Calculated properties

Task: estimate the DFT (PBEsol) result for a (001) film of PtCu4 (roughly 7 angstroms thick).
Answer: cell parameter a 5.748 Å, average nearest-neighbor distance 2.512 Å and separation of the outermost nuclei along the surface normal 5.508 Å

Q: What does r2SCAN meta-GGA give for BaCaZn in P4/nmm?
A: The cell parameter a is 3.901 Å and the unit-cell edge length c is 14.26 Å.

Q: What does HSE06 hybrid DFT give for Li2MnF5 in C2/c?
A: The cell parameter a is 10.00 Å, the unit-cell parameter b is 4.963 Å and the unit-cell edge length c is 7.438 Å.
When it is measured, a = 10.016, b = 4.948, c = 7.408 Å (on the paper's own axes).

Task: estimate the DFT (PBEsol) result for a substitutional Ir impurity at the Co site (8-fold site) in FeCo3Al2 in P4/mmm (1/12 substitution).
Answer: cell parameter a 2.842 Å, unit-cell edge length c 8.493 Å, average bond length at the dopant site (8 nearest neighbors) 2.516 Å and relative change in volume per atom 1.838 %

Q: What does r2SCAN meta-GGA give for Mo substituting for Ta in TaCo2Al in Fm-3m (1 in 8)?
A: The cell parameter a is 5.915 Å, the average bond length at the dopant site (8 nearest neighbors) is 2.545 Å and the relative change in volume per atom is -0.331 %.

Task: estimate the DFT (PBEsol) result for Pt substituting for Pd (next to 2 Cr, 8 Pd and 2 Zn) in CrPd6Zn in Pmmm (1 in 24).
Answer: cell parameter a 3.848 Å, unit-cell parameter b 3.851 Å, unit-cell edge length c 7.652 Å, average bond length at the dopant site (12 nearest neighbors) 2.716 Å and relative change in volume per atom 0.033 %

Q: What does r2SCAN meta-GGA give for a substitutional Pd impurity at the Ag site (6-fold site) in MgLaAg in P-62m (1/9 substitution)?
A: The cell parameter a is 7.902 Å, the unit-cell edge length c is 4.332 Å, the average bond length at the dopant site (6 nearest neighbors) is 2.801 Å and the relative change in volume per atom is -0.838 %.

Q: What does r²SCAN+D3(BJ) give for Hf2ZrS2Se4 in P-3m1?
A: The cell parameter a is 3.726 Å and the unit-cell edge length c is 18.27 Å.

Task: estimate the r2SCAN meta-GGA result for a substitutional Te impurity at the S site (site 5 of 5) in Mg2Pb5S5Se2 in Cm (1/15 substitution).
Answer: cell parameter a 7.146 Å, unit-cell parameter b 4.126 Å, unit-cell edge length c 24.14 Å, average bond length at the dopant site (6 nearest neighbors) 3.064 Å and relative change in volume per atom 1.843 %

Q: What does DFT (PBEsol) give for a substitutional Pb impurity at the In site (next to 4 In and 2 Se) in In2Se in C2/m (1/16 substitution)?
A: The cell parameter a is 11.87 Å, the unit-cell parameter b is 4.376 Å, the unit-cell edge length c is 7.919 Å, the average bond length at the dopant site (6 nearest neighbors) is 3.169 Å and the relative change in volume per atom is 0.023 %.

Q: What does r2SCAN meta-GGA give for FeCo6Al5 in C2/m?
A: The cell parameter a is 4.002 Å, the unit-cell parameter b is 12.04 Å and the unit-cell edge length c is 5.639 Å.

Q: What does r2SCAN meta-GGA give for a substitutional N impurity at the O site in Pb2OClI in C2/m (1/6 substitution)?
A: The cell parameter a is 6.306 Å, the unit-cell parameter b is 13.55 Å, the unit-cell edge length c is 6.584 Å, the average bond length at the dopant site (4 nearest neighbors) is 2.413 Å and the relative change in volume per atom is 0.434 %.